compound & space group & system & lab value & theory & remark & result \\
\hline
tetragonal Nb4VRu & P4/mmm & - & - & r2SCAN & - & lattice constant a 3.199 Å; lattice constant c 9.657 Å; density 8.797 g/cm³; mean distance to the nearest neighbour 2.749 Å; shortest distance between two atoms 2.739 Å \\
orthorhombic ordered In0.8Ga0.2P0.6As0.4 & Imm2 & - & - & r2SCAN & - & lattice constant a 4.161 Å; lattice constant b 20.90 Å; lattice constant c 5.881 Å; density 5.013 g/cm³; mean distance to the nearest neighbour 2.503 Å; shortest distance between two atoms 2.376 Å \\
triclinic ZnTiO3 & P-1 & - & ZnTiO3 (R-3): density 5.16 g/cm³ & HSE06 & - & lattice constant a 5.483 Å; lattice constant b 5.484 Å; lattice constant c 5.783 Å; density 3.749 g/cm³; mean distance to the nearest neighbour 1.840 Å; shortest distance between two atoms 1.750 Å \\
tetragonal SrCuZnGe2 & P4/nmm & - & - & r2SCAN & - & lattice constant a 4.320 Å; lattice constant c 10.39 Å; density 6.194 g/cm³; mean distance to the nearest neighbour 2.676 Å; shortest distance between two atoms 2.479 Å \\
monoclinic PtPdTeSe3 & Pc & - & - & PBEsol & - & lattice constant a 7.431 Å; lattice constant b 5.905 Å; lattice constant c 6.031 Å \\
MnRu2Sn & Fm-3m & - & a = 6.217 Å (powder) & r2SCAN & not the ground state & lattice constant a 6.203 Å; density 10.46 g/cm³; mean distance to the nearest neighbour 2.686 Å; shortest distance between two atoms 2.686 Å \\
beta-MoB2 & R-3m & Pb_Mo defect, 1 in 8 & - & r2SCAN & - & lattice constant a 3.027 Å; lattice constant c 21.58 Å; mean distance from the doped site to its 10 nearest neighbours 2.559 Å; change in volume per atom 4.300 % \\
triclinic ordered Sn0.5Si3Ge1.5C2 & P1 & In_Si defect (site 1 of 6), 1 in 18 & - & r2SCAN & - & lattice constant a 3.498 Å; lattice constant b 3.498 Å; lattice constant c 20.72 Å; mean distance from the doped site to its 3 nearest neighbours 2.378 Å; change in volume per atom 1.608 % \\
chalcopyrite CdGeAs2 & - & - & a = 5.943, c = 11.217 Å (chalcopyrite, 298 K) & PBEsol & - & lattice constant a 5.963 Å; lattice constant c 11.28 Å \\
CaIr2Sn2 & Cmme & Sr substituting for Ca, 1 in 6 & - & r2SCAN & - & lattice constant a 6.249 Å; lattice constant b 6.260 Å; lattice constant c 11.02 Å; mean distance from the doped site to its 16 nearest neighbours 3.473 Å; change in volume per atom 0.640 % \\
monoclinic Ti3Ta3Si4 & C2 & Sb_Si defect (site 3 of 3), 1 in 12 & - & r2SCAN & - & lattice constant a 9.475 Å; lattice constant b 9.521 Å; lattice constant c 3.468 Å; mean distance from the doped site to its 9 nearest neighbours 2.707 Å; change in volume per atom 2.175 % \\
trigonal Mg2SiO4 & P-3m1 & Nb_Si defect, 1 in 6 & - & r2SCAN & - & lattice constant a 5.947 Å; lattice constant c 4.868 Å; mean distance from the doped site to its 4 nearest neighbours 1.939 Å; change in volume per atom 2.190 % \\